Simulation summary

HSE06 predicts that Ca4Sb2O9 (space group P-3c1) has an average volume per atom of 13.6 Å³ per atom.
r2SCANh predicts that Sn2MgO5 (space group Cmcm, No. 63) has an average volume per atom of 12.8 Å³ per atom.
r2SCAN predicts that zinc blende carborundum has an average volume per atom of 10.3 Å³ per atom. In the lab, it shows a volume of 10.35 Å³/atom (diffraction).
r2SCAN+rVV10 gives caesium tellurate (space group Pnma, No. 62) an average volume per atom of 22.9 Å³ per atom.
r2SCAN+rVV10 predicts that Hf3SiO8 (space group I-42m, No. 121) has an average volume per atom of 10.5 Å³ per atom.
PBEsol gives Sc3Fe2Si3 (space group Cmcm) an average volume per atom of 15.3 Å³ per atom.
r2SCAN predicts that Ba5SbI4 (space group I4/m) has an average volume per atom of 43.3 Å³ per atom.
rev-vdW-DF2 predicts that WTaSe4 (space group P-6m2, No. 187) has an average volume per atom of 21.3 Å³ per atom.
r2SCAN+rVV10 predicts that Pd2BiTe3 (space group P-3m1, No. 164) has an average volume per atom of 25.1 Å³ per atom.
r2SCAN+rVV10 predicts that Ba3HgTl (space group Cmcm) has an average volume per atom of 41.8 Å³ per atom.
r2SCAN predicts that GaSc2Te (space group Cmcm, No. 63) has an average volume per atom of 22.6 Å³ per atom.
PBEsol gives Cr2Nb2C3 (space group C2/m, No. 12) an average volume per atom of 10.7 Å³ per atom.